Calculated properties

* monoclinic Al<sub>2</sub>B<sub>3</sub>N<sub>5</sub> [C2], under biaxial strain of +3% in the (001) plane, other dimensions fixed: DFT (PBEsol) hole mass (harmonic mean over directions) 0.639 m_e, energy relative to the unstrained cell 26.88 meV/atom, mean in-plane stress, positive in tension 18.34 GPa
* CdSnSe2 [R-3m], on the lattice of PbSnSe2: DFT-LDA (remark: doubtful: the gap is so narrow that the bands may be crossed or inverted) calculated smallest direct gap 0.361 eV
* orthorhombic NbMoN<sub>2</sub> [Pmm2]: revTPSS volume 10.5 Å³/atom
* monoclinic OsIrS<sub>4</sub> [P2/m]: PET-OMat-S (machine-learned potential) (remark: doubtful: it includes the strain energy of another functional's geometry) energy of formation -0.13 eV/atom
* orthorhombic MoReS<sub>2</sub>Te<sub>2</sub> [Imm2]: DFT (PBE) density of states within about 0.4 eV of the Fermi level 0.397 states/eV per atom
* orthorhombic BaPbZr<sub>2</sub>O<sub>6</sub> [Amm2], under an applied pressure of 3 GPa: DFT (PBEsol) mean electron mass 0.61 m_e
* Ca2H3PO6 [P-62m]: DFT (r2SCAN) (remark: doubtful: the cell is unstable against strain in DFT) elastic constant C11 119.9 GPa, elastic constant C12 64.78 GPa, elastic constant C13 34.39 GPa, elastic constant C33 119.2 GPa, elastic constant C44 -34.46 GPa
* NdPt5 [P6/mmm]: DFT (PBE) volume 18.8 Å³/atom; vs experiment: volume 18.12 Å³/atom (diffraction)
* Al1 Hf3 Si3 V1 [No. 6]: PW91 density of states within about 0.2 eV of the Fermi level 0.334 states/eV per atom
* wurtzite ZnTe [P63mc], -3% uniaxial strain along [0001]: bond-order (force field) volume 27.1 Å³/atom; vs experiment: unstrained ZnTe (P63mc): volume 27.59 Å³/atom (diffraction)
* CaSnO<sub>2</sub>, 2D sheet: DFT (r2SCAN) ionization energy 4.02 eV
* cubic FeZn [Pm-3m]: DFT (PBEsol) net moment 0.97 μB/atom